Calculated properties

## LaFe2H6 in P6/mmm
r2SCAN results
density: 5.41 g cm⁻³
formation energy with respect to competing phases: -17 meV per atom
cohesive energy: 3.38 eV atom⁻¹
DOS at the Fermi level: 0.10 per eV per atom

## Mg3SeS2 in Cc
diffusion Monte Carlo on cohesion (with LDA's fixed nodes) results
DMC atomization energy per atom: 3.81 eV atom⁻¹

## MgP4 in P21/c
r2SCAN results
bulk elastic modulus: 64 GPa

## Mn₂Co₃Al in Cmmm, No. 65
PBEsol+DMFT at 600 K with a fixed double counting, paramagnetic results
computed paramagnetic-phase band gap from dynamical mean-field theory: 0.0 eV
max. local √⟨m_z²⟩ (DMFT): 3.45 Bohr magnetons
long-lived local magnetic moment (DMFT): 3.22 Bohr magnetons

## larnite (Ca₂SiO₄)
diffusion Monte Carlo on cohesion (with LDA's fixed nodes) results
DMC atomization energy per atom: 6.11 eV atom⁻¹

## MnTe in F-43m
r2SCANh results
cell volume per atom: 31.9 Å³/atom
measured: MnTe (P63/mmc): volume = 25.20 Å³/atom (diffraction)

## PdAg₄Au₇ in P-1, No. 2
r2SCAN results
shear modulus of elasticity: 31 GPa
Young's modulus (Y): 87 GPa

## TiSe5 in Cmcm, temperature: 300, doping: 20
r2SCAN with spin-orbit coupling results
electron conductivity effective mass m*_c (n = 10²⁰ cm⁻³, T = 300 K): 0.14 m_e
peak thermoelectric power factor (PF) for electrons at 300 K with a constant relaxation time of 10 fs: 30.1 μW/(cm K²)
best-axis power factor S²σ at optimal electron doping at 300 K for a relaxation time of 10 fs: 71.2 μW/(cm K²)
conductivity effective mass at a hole concentration of 10²⁰ cm⁻³ and 300 K: 0.14 m_e
peak thermoelectric power factor (PF) for holes at 300 K with a constant relaxation time of 10 fs: 11.4 μW/(cm K²)
best-axis power factor S²σ at optimal hole doping at 300 K for a relaxation time of 10 fs: 17.8 μW/(cm K²)

## Th5PSe4 in I4/mmm
the RPA on the volume (on r2SCAN's orbitals) results
equilibrium volume V_0 within the random phase approximation (RPA): 25.57 Å³/atom

## CoPS in P2₁3, No. 198
the RPA on a reaction (on r2SCAN's orbitals) results
ΔE_RPA for loss of S(s): 0.88 eV per S atom

## LuBi₃O₆ in R-3, No. 148
r2SCAN results
shear modulus of elasticity: 35 GPa
Young's modulus (Y): 87 GPa

## NaAgAl₂Se₄ in I-4, No. 82
r2SCAN results
formation energy per atom: -0.97 eV atom⁻¹

## Zr₃Co₂ in C2/m, No. 12
r2SCAN results
remark: the magnetic order is undecided
largest site-resolved magnetic moment: 1.00 Bohr magnetons
magnetization: 0.06 T
absolute spin polarisation at the Fermi level: 11 %

## Zr2Ta3Ge4 in P21/c
r2SCAN results
bulk elastic modulus: 174 GPa

## GaRuO4 in P21/c
r2SCAN results
shear modulus of elasticity: 97 GPa
Young's modulus (Y): 256 GPa

## ScAgGe in P-62m, No. 189
r2SCAN results
magnetization M: 0.00 μB/atom

## Tm5TaN6 in C2/m
r2SCAN+DMFT at 600 K results
remark: 4f levels left out
magnetic-ion character at the poorer band edge in DMFT, set to 0 if gapless or if a wide band determines the gap: 0.00 %

## GdNi4Cd in F-43m
r2SCAN results
magnetization M: 1.04 μB/atom

## monoclinic Cr₃Te₄
r2SCAN results
formation energy per atom: -0.46 eV atom⁻¹

## NaSrPS₄ in P2₁/m, No. 11, (001) facet
r2SCAN+rVV10 results
surface energy γ: 0.26 J/m²

## Li₄BaAs₂ in R-3m, No. 166
r2SCAN+rVV10 results
magnetization M: 0.00 μB/atom

## LiBeAs in P4/nmm, No. 129
the RPA on formation and cohesion (on r2SCAN's orbitals) results
RPA cohesive energy: 3.07 eV atom⁻¹
formation energy from exact exchange plus RPA correlation (EXX+RPA): -0.59 eV atom⁻¹

## PdTl₂ in I4/mcm, No. 140
r2SCAN+DMFT at 600 K with a fixed double counting, paramagnetic results
computed paramagnetic-phase band gap from dynamical mean-field theory: 0.0 eV
DFT+DMFT mass enhancement factor: 1.00
linear specific-heat coefficient γ (DMFT, per f.u.): 2.9 mJ/(mol K²)
max. local √⟨m_z²⟩ (DMFT): 0.67 Bohr magnetons
largest long-lived local moment along one axis in paramagnetic DMFT: 0.00 Bohr magnetons
measured: band gap = 0 eV (C16, a metal, no gap)

## Rb₂LiSb in Cmcm, No. 63
derived from AFQMC on cohesion (with the RPA's size correction) results
electron correlation contribution to the cohesive energy: 1.01 eV atom⁻¹